First-principles data

[r²SCAN] LaPdSn (space group P-6m2): ab-plane ρ × λ = 33.23 10⁻¹⁶ Ω m², (ρλ)_c = 12.53 10⁻¹⁶ Ω m²
[PBEsol] Al₄AsP₃ (space group Pmm2): compression modulus = 83 GPa
[r²SCAN] V7Ru (space group Im-3m): D_calc = 7.210 g/cm3, avg. NN distance rNN = 2.577 Å, a-axis length = 5.952 Å, average Ru-site bond length (8 nearest neighbors) = 2.577 Å
[r²SCAN] Sc₂MgO₄ (space group R3m): cell volume per atom = 12.2 A^3/atom
[r²SCAN] CaPdZn₆ (space group P4/mmm): theoretical electronic band gap = 0.00 eV
[PBEsol+DMFT] Pd3TeS3Se2 (space group Cm), on the lattice of Pt3TeS3Se2: largest screened d-shell local moment in the paramagnetic phase = 0.039 Bohr magnetons, largest unscreened (instantaneous) d-shell local moment = 0.982 Bohr magnetons, quasiparticle mass enhancement factor m*/mb = 1.033
[LDA] NaRbK2OI2 (space group I4mm) (remark: without LO-TO splitting): ω_max(Γ) = 358 cm^-1
[HSE06] K₂ZnS₂ (space group Ibam): theoretical Eg^dir = 3.738 eV; vs measured: band gap = 3.9 eV (powder, diffuse reflectance)
[GFN1-xTB (tight binding)] In₃BN₄ (space group P-43m) (remark: without LO-TO splitting): ω_max(Γ) = 661 cm^-1
[PBEsol] Sr₂Ca₂As₂S (space group I4/mmm): orientationally averaged effective hole mass (harmonic average) = 0.319 m₀, Hill shear modulus = 20.42 GPa, Hill-averaged Young's modulus = 53.05 GPa, C11 = 110.2 GPa, C12 = 5.21 GPa
[r²SCAN] AlAu (space group P-6m2), 1 + 1 superlattice: D_calc = 10.83 g/cm3, avg. NN distance rNN = 2.671 Å, a-axis length = 3.211 Å, lattice constant c = 3.847 Å, mean interatomic distance between aluminum and its 12 nearest neighbouring atoms = 2.941 Å, mean interatomic distance between gold and its 12 nearest neighbouring atoms = 2.941 Å; vs measured: AlAu (monoclinic B31, P21/m): density = 10.7 g/cm³
[LDA (VWN)] Ti₃Mn₂Fe (space group P4/mmm), (001) biaxial strain, ε = +1.5%: magnetic moment = 0.00 μB per atom
[r²SCAN] Ba₂TlTaO₆ (space group Fm-3m), cell parameters taken from Ra₂TlTaO₆ (remark: without LO-TO splitting): ω_max(Γ) = 773 cm^-1
[r²SCAN] Hf₃WAl₂ (space group P-3m1): density of states within about 0.2 eV of the Fermi energy = 0.227 states/eV per atom
[PBEsol0] RbCrS₂ (space group R3m), under biaxial strain of +2% in the (10-10) plane, other dimensions fixed: wavenumber of the lowest-lying optical phonon at the Brillouin zone centre (negative if imaginary) = 78.76 cm^-1
[r²SCAN] Ba₂In₃Sn (space group Cm), cell parameters taken from Sr₂In₃Sn: density of states within about 0.2 eV of the Fermi energy = 0.385 states/eV per atom, free-carrier plasma energy averaged over all directions = 2.426 eV, orientationally averaged ρλ figure of merit = 38.55 10⁻¹⁶ Ω m²